Simulation summary

At the PET-OMat-S (machine-learned potential) level, CoNi2Cu (C2/m, monoclinic) (+1% biaxial strain in the (001) plane) shows a volume of 11.1 Å3/atom.
According to PBEsol, AuTlTe2 (I-4m2, tetragonal) has a formation energy of 0.00 eV per atom.
At the r2SCAN level, CsVI3 (P63/mmc, hexagonal) (spins alternating (10-10) planes) shows a mass density of 4.619 g cm⁻³ and an average distance from each atom to its closest neighbor of 3.115 Å.
At the MACE-MPA-0 (machine-learned potential) level, Cs2HgS2 (Pbam) (+2.4% biaxial strain in the (010) plane) shows a volume of 40.2 Å3/atom.
According to PBE, HfZr2VN4 (P4mm, tetragonal) (+1% biaxial strain in the (001) plane) has a magnetic moment per atom of 0.22 μB per atom.
According to PBEsol+D3, α-quartz SiO2 (P3221) has a volume of 11.7 Å3/atom. Experimentally, SiO2 (P3221) has a volume of 12.55 Å³/atom (diffraction).
According to LDA, Ga3Al3As2PSb3 (P31m, trigonal) (P31m order with 33% unlike pairs) (remark: doubtful: it includes the strain energy of another functional's geometry) has a formation energy of -0.24 eV per atom.
According to PET-MAD-S 1.6 (machine-learned potential), ScBSe3 (I-4m2, tetragonal) has a volume of 20.6 Å3/atom.
According to PET-OMat-S (machine-learned potential), Si4GeSn3 (Cm, monoclinic) has a minimum optical phonon frequency ω_min at the Γ point (imaginary modes negative) of 53.21 1/cm.
At the PBE+U level, RbFeSiO4 (Pna21) shows a volume of 17.0 Å3/atom.
At the r2SCAN level, HfSi (hafnium monosilicide) (Cmmm, orthorhombic) shows a density of electronic states g(E) within roughly 0.2 eV on either side of the Fermi level of 0.419 states/eV per atom.
At the PBE level, B6P (R-3m) (at 4.5 GPa) shows a volume change of -2.153 %.
According to r2SCAN, RuB2-type osmium diboride has a density of electronic states g(E) within roughly 0.2 eV on either side of the Fermi level of 0.186 states/eV per atom and a temperature of fusion (T_fus) of 2131 K. In experiments on it, the melting point is 1870 °C.
According to PBE+D3(BJ), MoCrS4 (P-6m2) (+2.4% biaxial strain in the (0001) plane) has a relative change in the (0001) interplanar spacing of -0.911 %.
At the PBEsol level, ZnScAlS4 (R3m, rhombohedral) (at 4 GPa) shows a calculated VBM–CBM gap of 0.98 eV.
At the PBE level, w-boron nitride (+3% biaxial strain in the (0001) plane) (remark: without LO-TO splitting) shows a highest-frequency Γ mode without LO–TO splitting of 1075 1/cm. Measurements on unstrained BN (hexagonal, AA' stacking, P63/mmc) find a highest zone-centre phonon of 1366 cm⁻¹ (Raman spectroscopy).
At the PBE level, ZnSe (zinc(II) selenide) (P63mc, hexagonal) shows a minimum optical phonon frequency ω_min at the Γ point (imaginary modes negative) of 20.66 1/cm.
According to PBE, In2Al3As5 (R3m, rhombohedral) has a hole effective mass m_h* harmonically averaged over directions of 0.120 m_0.
According to rVV10, an isolated sheet of SnO2 (stannic oxide) has a calculated E_g (direct) of 3.281 eV.
At the PET-OMat-S (machine-learned potential) level, Fe3Co3Mg2C2 (P4mm, tetragonal) shows an incompressibility of 154 GPa.
According to RPBE, GaAl2P3 (P3m1) has a hole effective mass m_h* harmonically averaged over directions of 0.307 m_0.
According to LAK, TaNbO4 (Cmmm, orthorhombic) has a density of electronic states g(E) within roughly 0.2 eV on either side of the Fermi level of 0.437 states/eV per atom.
At the PW91 level, K2ReCl3Br3 (R3m, rhombohedral) (+4.5% shear strain between [0001] and [1-100]) shows a largest on-site spin moment of 2.509 μB.
At the LDA level, t-elemental selenium (-2.4% biaxial strain in the (0001) plane) shows a volume of 22.1 Å3/atom. When unstrained Se (P3121) is measured, the volume is 26.10 Å³/atom (diffraction).